Calculations on SrAu2Se2 (space group C2/c) with DD-r2SCANH yield a calculated VBM–CBM gap of 1.18 eV. Calculations on GeTeF6 (space group R-3) (at a pressure of 15 GPa) with HSE06 yield a calculated VBM–CBM gap of 3.27 eV. Calculations on NbPbAs (space group P4/nmm) with LAK yield a calculated VBM–CBM gap of 0.00 eV. With PBEsol+DMFT, we obtain for Mg2CrTaN4 (space group P2/m) (uniaxial strain ε = -1.5% along [100]) a calculated VBM–CBM gap of 0.90 eV. Calculations on AgCu2Al3 (space group P-3m1) with LDA (VWN) yield a calculated VBM–CBM gap of 0.00 eV. Calculations on MgPbZnSe3 (space group P3m1) with sX-LDA yield a calculated VBM–CBM gap of 0.51 eV. With mBJ, we obtain for pyrite-type GeN2 (space group Pa-3) a calculated VBM–CBM gap of 3.73 eV. With HSE06, we obtain for layered perovskite Sr2Nb2O7 (space group Cmc21) a calculated VBM–CBM gap of 4.17 eV. Experiment gives it an optical gap of 3.87 eV (at an unstated temperature, by diffuse reflectance, on a powder). Calculations on UFeGa5 (space group P4/mmm) (uniaxial strain ε = +2% along [110]) with PBEsol yield a calculated VBM–CBM gap of 0.00 eV. In experiments on unstrained UFeGa5 (P4/mmm), the band gap is 0 eV (a metal, no gap). With PBEsol, we obtain for Fe3Co3Pt2 (space group Fmmm) (under biaxial strain of -1.5% in the (010) plane) a calculated VBM–CBM gap of 0.00 eV. With LDA, we obtain for HgBr2 (space group Cmc21) (at a pressure of 4.5 GPa) a calculated VBM–CBM gap of 1.40 eV. As measured, HgBr2 (Cmc21) at ambient pressure has a band gap of 3.3 eV. With v2-sregTM, we obtain for La4ZnAg2Ga (space group R-3m) a calculated VBM–CBM gap of 0.00 eV. Calculations on MgHg3SSe3 (space group P3m1) with HSE06 yield a calculated VBM–CBM gap of 0.61 eV. With RS-DDH, we obtain for Ba2LaTaO6 (space group R-3) (uniaxial strain ε = -0.75% along [1-100]) (remark: doubtful: the cells may differ in a second way, such as a distortion that only some of them made, so their differences needn't come from the stated change) a calculated VBM–CBM gap of 5.54 eV. Calculations on Mn2Ni2PdCu (space group P4/mmm) with PBEsol yield a calculated VBM–CBM gap of 0.00 eV. With HSE06+D3, we obtain for C4H11NO2Te (space group Pmn21) a calculated VBM–CBM gap of 4.35 eV.